Computed values

In the lab, Ni3Al (Pm-3m) shows a saturation moment per atom of 0.0575 μB (L12). LDA+SOC predicts that gamma′-Ni3Al has a net magnetic moment of 0.12 μB per atom.
PBEsol gives NaFeO3 (space group R-3) a net magnetic moment of 0.00 μB per atom.
HSE12s gives MnIr2In4 (space group R-3m) (remark: not the ground state) a net magnetic moment of 0.58 μB per atom.
TM gives FePt5 (space group P4/mmm) (magnetic ordering: UUD) a net magnetic moment of 0.18 μB per atom.
r2SCAN+rVV10 predicts that Mn2GeCl6 (space group C2/m) (at the lattice parameters of Mn2GeBr6) has a net magnetic moment of 1.11 μB per atom.
EV93 gives CmO2 (space group Fm-3m) a net magnetic moment of 2.00 μB per atom.
SCAN predicts that cubic CaVO3 (space group Pm-3m) (at the lattice parameters of SrVO3) (remark: doubtful) has a net magnetic moment of 0.20 μB per atom.
PBEsol gives TaCo4Cu (space group F-43m) (biaxial ε_∥ = +1.5%, (001) plane) (remark: doubtful) a net magnetic moment of 0.46 μB per atom.
In experiments on CoPt (CuAu type, P4/mmm), the saturation moment per atom is 1 μB (0 K, ordered state). optPBE-vdW predicts that CoPt (space group Amm2) has a net magnetic moment of 1.12 μB per atom.
HSE06 predicts that CaCuFeGe2 (space group I-4m2) (biaxial ε_∥ = +2.4%, (001) plane) (remark: not the ground state) has a net magnetic moment of 0.58 μB per atom.
HSE06 gives Cr2ZrS4 (space group C2/m) (opposite spins on successive (010) layers) a net magnetic moment of 0.00 μB per atom.
HSE06 predicts that Mo2Ta2S5Te3 (space group P3m1) (remark: doubtful) has a net magnetic moment of 0.14 μB per atom.
optB88-vdW predicts that UAg2Si2 (space group I4/mmm) has a net magnetic moment of 0.53 μB per atom.
BLYP gives MnFePtNi (space group Pmmm) (under 1.5 GPa) a net magnetic moment of 0.00 μB per atom.
PBEsol predicts that MoMn3Pd12 (space group P4/mmm) (at 6 GPa) has a net magnetic moment of 0.84 μB per atom.
PBEsol gives Mn2FeCoC4 (space group I-4) (-1.2% [001] uniaxial strain) a net magnetic moment of 0.12 μB per atom.
PBEsol gives FePd3B4 (space group Pmm2) (ferromagnetic alignment) a net magnetic moment of 0.15 μB per atom.
As measured, MnFe2Al (Fm-3m) has a saturation moment per atom of 0.295 μB (spontaneous magnetisation). HISS predicts that MnFe2Al (space group P4/mmm) has a net magnetic moment of 2.38 μB per atom.
HSEsol predicts that UCoGa5 (space group P4/mmm) has a net magnetic moment of 0.00 μB per atom.
r2SCAN gives CsMnOsO6 (space group P-31m) a net magnetic moment of 0.24 μB per atom.
rev-vdW-DF2 predicts that FeCl2F6 (space group R-3) (at the lattice parameters of OsCl2F6) has a net magnetic moment of 0.22 μB per atom.
TASK predicts that β-O (space group R-3m) (at 1 GPa) has a net magnetic moment of 1.00 μB per atom.
PBEsol predicts that Cu4CoAl5 (space group P4/mmm) has a net magnetic moment of 0.04 μB per atom.
PBEsol gives Fe14CoPt (space group I4/mmm) a net magnetic moment of 2.28 μB per atom.